DFT results

Q: What does rev-vdW-DF2 give for the CrB-type LaGa(100) surface (8.9-Å-thick slab) (remark: doubtful: it includes the strain energy of another functional's geometry)?
A: The surface energy γ is 1.1 J m-2.

Task: estimate the r2SCAN result for the orthorhombic Cu3AsSe4(110) surface [Pmn2_1, no. 31] (10.1-Å-thick slab).
Answer: surface energy γ 0.3 J m-2

Task: estimate the HSE06 result for HfRh2Al5 [I4/mmm].
Answer: calculated energy band gap 0.0 eV

Q: What does rev-vdW-DF2 give for a Nb-for-Zn substitution (Nb_Zn) in orthorhombic ZnSiO3 [Ibam, no. 72] (x_Nb = 25%) (remark: doubtful: the moment doesn't fit the electron count, so bands are partly filled on this k-mesh)?
A: The calculated largest gap near EF is 3.041 eV and the calculated highest occupied to lowest unoccupied eigenvalue gap is 0.000 eV.

Q: What does r2SCAN+D3(BJ) give for a Cd-for-Zn substitution (Cd_Zn) (site 1 of 2) in orthorhombic Sn3ZnO4 [Amm2, no. 38] (sublattice concentration 1/4)?
A: The substitution energy is 0.3 eV.

Task: estimate the PET-OMat-S+D3(BJ) (machine-learned potential) result for a Te-for-Cl substitution (Te_Cl) (site 2 of 2) in monoclinic Rb4AuICl2 [P2/m, no. 10] (sublattice concentration 1/8).
Answer: substitution energy 3.3 eV

Task: estimate the MS0 result for a Pd-for-Ni substitution (Pd_Ni) (site 1 of 4) in trigonal IrPt4Ni7 [P-3m1, no. 164] (x_Pd = 3.57%).
Answer: N(E) within ~0.4 eV of EF 0.548 states/eV per atom, spin polarisation near the Fermi level -21.66 %, net μ_spin per cell 28.33 μB and highest spin magnetic moment among all atomic sites 1.154 μB

Q: What does PBEsol give for the (100) surface of FePd6Zn5 [C2/m] (19.6 Å film)?
A: The surface energy γ is 1.4 J m-2.

Task: estimate the LDA result for substitutional potassium on the rubidium site (4-fold site) in Rb2PdO2 [Cmc2_1, #36] (1 in 12) (remark: doubtful: it includes the strain energy of another functional's geometry).
Answer: substitution energy -0.2 eV

Task: estimate the LDA result for a Se-for-C substitution (Se_C) (next to 3 Nb and 3 Ti) in rhombohedral TiNb3C2N2 [R3m, no. 160] (sublattice concentration 1/8).
Answer: N(E) within ~0.4 eV of EF 0.401 states/eV per atom

Task: estimate the r2SCAN result for the tetragonal MgTi(101) surface [P4/nmm, no. 129] (8.2-Å-thick slab).
Answer: average distance from each atom to its closest neighbor 2.779 Å, slab thickness between the outermost nuclei 6.869 Å and smallest interatomic separation 2.658 Å

Task: estimate the PBEsol result for a Ga-for-Ge substitution (Ga_Ge) (4-fold site) in orthorhombic La2Ni4AgGe3 [C222, no. 21] (sublattice concentration 1/9).
Answer: N(E) within ~0.4 eV of EF 0.738 states/eV per atom

Q: What does PBEsol give for the (010) surface of Pb3SnSe2Te2 [Cm] (6.6 Å film)?
A: The calculated Eg^dir is 0.408 eV.

When undoped Ag5PS4Cl2 (Amm2) is measured, the optical gap is 2.71 eV (at room temperature, by diffuse reflectance).
Q: What does PBEsol give for a neutral Ag-site vacancy (V_Ag) (3-fold site) in monoclinic Ag5PS4Cl2 [Cm, no. 8] (36-atom simulation cell)?
A: The calculated largest gap near EF is 1.434 eV and the calculated highest occupied to lowest unoccupied eigenvalue gap is 0.000 eV.

In the lab, Si3N4 (Fd-3m) shows a band gap of 5.05 eV (γ, spinel).
Q: What does CAM-B3LYP+SOC give for γ-Si3N4 [Fd-3m, no. 227]?
A: The calculated largest gap near EF is 8.086 eV and the calculated highest occupied to lowest unoccupied eigenvalue gap is 8.086 eV.

Task: estimate the LDA result for a neutral Ga vacancy (site 3 of 3) in In4Ga3Sb7 [Imm2] (28-atom cell, from the pure elements) (remark: doubtful: it includes the strain energy of another functional's geometry).
Answer: defect formation energy 2.4 eV

Task: estimate the PBEsol result for Lu substituting for Y in CaYIr4 [F-43m] (1 in 4).
Answer: N(E) within ~0.4 eV of EF 0.788 states/eV per atom

Q: What does HSE06 give for a Ca-for-Y substitution (Ca_Y) (17-fold site) in monoclinic Y3Ag3Ga8 [C2/m, no. 12] (sublattice concentration 1/6)?
A: The substitution energy is 0.5 eV.

Q: What does MACE-MPA-0 (machine-learned potential) give for cubic Rb3CoH6 [Fm-3m, no. 225]?
A: The cell volume per atom is 15 A^3/atom.

Q: What does r2SCAN give for orthorhombic ZrHf2S [Cmcm, no. 63]?
A: The formation energy per atom is -0.8 eV/atom.

Task: estimate the r2SCAN+D3(BJ) result for HfTiSnS6 [Cm].
Answer: cell volume per atom 22 A^3/atom

Q: What does PBEsol+DMFT give for monoclinic Mn2Pd3Au6 [C2/m, no. 12]?
A: The largest lasting magnetic moment of any d shell in the paramagnetic regime is 3.991 μB and the max. d-shell μ_inst is 4.072 μB.

Q: What does PBEsol give for a Sr-for-Zr substitution (Sr_Zr) in monoclinic ZrSi2 [C2/c, no. 15] (sublattice concentration 1/10)?
A: The N(E) within ~0.4 eV of EF is 0.217 states/eV per atom.

Task: estimate the HSE06 result for a neutral Ga-site vacancy (V_Ga) (site 3 of 4) in orthorhombic InGa7P8 [Amm2, no. 38] (32-atom simulation cell).
Answer: calculated largest gap near EF 1.668 eV and calculated highest occupied to lowest unoccupied eigenvalue gap 0.000 eV